Computed values

Pd2TiZrSi2 (space group P-4m2)
functional: PBEsol
volume per atom: 17 Å³/atom

LaNi2P2 (space group I4/mmm), at 7.5 GPa
functional: SCAN
volume per atom: 14 Å³/atom
observed: LaNi2P2 (I4/mmm) at ambient pressure: volume = 15.47 Å³/atom (diffraction)

LuLa3S4TeSe (space group P1)
functional: PET-OMAD-S (machine-learned potential)
compression modulus: 41 GPa

Hf2VSe4Te2 (space group P3m1)
functional: PBEsol+SOC
net magnetization: 0.1 Bohr magnetons per atom

Ti2LiC (space group R3m)
functional: HSE12
remark: without LO-TO splitting
highest phonon wavenumber at q = 0 (without LO–TO splitting): 656 cm⁻¹

Fe4Y2Si3Ge (space group Amm2)
functional: r2SCAN
volume per atom: 15 Å³/atom

ZnHgCdBeS4 (space group Pm)
functional: PET-MAD-S 1.6 (machine-learned potential)
compression modulus: 70 GPa

alpha-NiS (space group P63/mmc)
functional: PBEsol
remark: without LO-TO splitting
highest phonon wavenumber at q = 0 (without LO–TO splitting): 290 cm⁻¹
observed: NiS (R3m): highest zone-centre phonon = 370 cm⁻¹ (Raman)

Hf2ZrSnSe2S6 (space group Cm)
functional: rVV10
compression modulus: 36 GPa

LaBr2 (space group R3m)
functional: vdW-DF-cx
volume per atom: 33 Å³/atom
observed: LaBr2 (P63/mmc): volume = 33.71 Å³/atom (diffraction)

Al7P4As2Sb (space group R3m)
functional: HSE06
remark: doubtful: it includes the strain energy of another functional's geometry
heat of formation: -0.6 eV/atom

InAg2Hf (space group Fm-3m)
functional: PBEsol
heat of formation: -0.1 eV/atom